Simulation summary

Formula	Symmetry	System	measured	Functional	Remark	Result
cubic diamond (C)	-	+1.5% biaxial strain in the (111) plane, other dimensions held	-	GGA-PBE	-	strain energy Es 9.346 meV per atom; mean in-plane stress (negative in compression) 17.34 GPa
ZrGe2O6	C222, no. 21	-	-	GGA-PBE	-	formation energy per atom -2.14 eV atom⁻¹
Ti3AlN	Pm-3m, no. 221	-	-	GGA-PBE	-	volume 14.1 Å^3/atom
Cs3Rb	Fm-3m	-1% biaxial strain in the (111) plane	-	PW91	-	volume 80.0 Å^3/atom
Cu2GaScO4	P-3m1, no. 164	-	-	MACE-MPA-0 (machine-learned potential)	-	K0 131 GPa
ScB2P3	Cmcm, no. 63	-	-	GGA-PBEsol	-	cell length a 3.300 Å; b 20.78 Å; c-axis lattice parameter 4.816 Å; density 3.208 g/cc; mean NN distance 1.956 Å
PtMn	P4/mmm, no. 123	-	-	GGA-PBEsol	not the ground state	total magnetic moment per atom 2.13 μB per atom
B6NP3Sb2	P3m1, no. 156	-	-	MACE-MPA-0 (machine-learned potential)	without LO-TO splitting	highest Γ-point phonon frequency 847 cm^-1
CdGe2Cl6	P-3m1, no. 164	-	-	rev-vdW-DF2	-	average electron effective mass 0.48 m_e
PbZn5S2Se4	Cm, no. 8	-	-	GGA-PBEsol	-	density 5.467 g/cc; mean NN distance 2.411 Å; cell length a 17.57 Å; b 3.970 Å; c-axis lattice parameter 8.043 Å; lattice parameter β (conventional cell) 98.21 °
NaCrSe2	R-3m, no. 166	-	-	r²SCAN	-	computed band gap 0.98 eV
GaB4N4P	R3m	-	-	PET-OMat-S (machine-learned potential)	-	formation energy per atom -0.49 eV atom⁻¹
NiBr2	-	two-dimensional crystal	-	HSE	-	largest local spin magnetic moment μ_spin 1.566 Bohr magnetons
HfWSiGe	Pmmm, no. 47	-	-	MACE-MPA-0 (machine-learned potential)	-	θD^el 297.3 K
tetragonal SnF2	-	-	SnF2 (P212121): volume = 18.11 Å³/atom (diffraction)	GGA-PBEsol	-	volume 17.4 Å^3/atom
In2Cu3Sn2	C2/m, no. 12	-	-	PET-OMat-S (machine-learned potential)	doubtful	lowest zone-center optical phonon frequency (negative if imaginary) 31.09 cm^-1
LaRu3Si2	P6/mmm, no. 191	-	-	PET-MAD-S 1.6 (machine-learned potential)	-	formation energy per atom -0.67 eV atom⁻¹
BiPb2TaO6	Pmm2, no. 25	-	-	r²SCAN	doubtful	directional harmonic mean hole mass ⟨1/mh*⟩⁻¹ 1.499 m_e
HfTi3Si2Ge2	Pm, no. 6	+1% uniaxial strain along [100]	-	GGA-PBE	-	volume 16.3 Å^3/atom
diamond-cubic Ge	Fd-3m	-	Knoop hardness = 780 kgf/mm², or 7.65 GPa (diamond, 300 K), longitudinal speed of sound = 5.41 km/s, transverse speed of sound = 3.1 km/s (293 K), Debye temperature = 374 K	PET-OMat-S (machine-learned potential)	-	empirically estimated Vickers hardness 6.331 GPa; longitudinal sound speed in the polycrystalline material 4.708 km/s; polycrystalline transverse sound velocity 2.888 km/s; θD^el 329.1 K
Mo6AlGa	Pm-3, no. 200	-	-	PET-MAD-S 1.6 (machine-learned potential)	-	longitudinal sound speed in the polycrystalline material 6.088 km/s; polycrystalline transverse sound velocity 3.596 km/s; θD^el 479.4 K
C14 SrMg2	P63/mmc	-	a = 6.439, c = 10.494 Å (MgZn2 type (C14))	GGA-PBE	-	cell length a 6.507 Å; c-axis lattice parameter 10.25 Å; density 2.408 g/cc; mean NN distance 3.351 Å; closest interatomic contact involving magnesium 3.180 Å
CoCu	P-6m2, no. 187	+1.5% biaxial strain in the (10-10) plane	-	MEAM (force field)	-	strain energy Es 4.473 meV per atom; mean in-plane stress (negative in compression) 4.014 GPa
HfSiO4	Ima2, no. 46	-	-	HSE06@PBE	-	computed min. direct gap 6.114 eV